First-principles data

- Na₂CdZn₃AlGaS₈ in P1: LDA atomic volume 21.1 A^3/atom
- barium aluminum niobate in Fm3̄m, +2.4% uniaxial strain along [111]: PET-OMat-S+D3(BJ) (machine-learned potential) atomic volume 13.1 A^3/atom
- MnRuNiAl in F4̄3m, +1.5% uniaxial strain along [001]: SevenNet-0 (machine-learned potential) atomic volume 12.8 A^3/atom
- Ga₂Al₃P₅ in R3m, at 4 GPa: GFN1-xTB (tight binding) atomic volume 20.7 A^3/atom
- SrLaPd₆Au₄ in Immm: AM05 atomic volume 19.0 A^3/atom
- IrPt3 in Pm-3m: r2SCAN+rVV10 atomic volume 14.9 A^3/atom
- TaMnFeSn in F4̄3m: SCAN atomic volume 14.0 A^3/atom
- CeHCl₂ in P6₃/mmc: r2SCAN+D3(BJ) (remark: doubtful: the cell isn't fully relaxed) atomic volume 21.9 A^3/atom
- NaRbSeO₄ in I4̄: HSE06 atomic volume 22.2 A^3/atom
- ScInBiO₂ in I4mm, -2.4% biaxial strain in the (001) plane: r2SCAN atomic volume 17.7 A^3/atom
- K₂Cd₂OSe₂ in C2/m, -3% biaxial strain in the (010) plane: HSE06 atomic volume 24.7 A^3/atom
- silver zinc phosphate in I4̄, -0.8% biaxial strain in the (001) plane: SevenNet-0 (machine-learned potential) atomic volume 14.8 A^3/atom; vs experimental value: unstrained AgZnPO4 (P21/c): volume = 14.08 Å³/atom (296 K, diffraction)